* RbOs2O6 beta-pyrochlore: r2SCAN+D4 volume 14.3 Å³/atom [experiment: volume 14.34 Å³/atom (2 K, diffraction)]
* rock-salt LiH: revPBE+D3 volume 6.8 Å³/atom [experiment: volume 8.16 Å³/atom (diffraction)]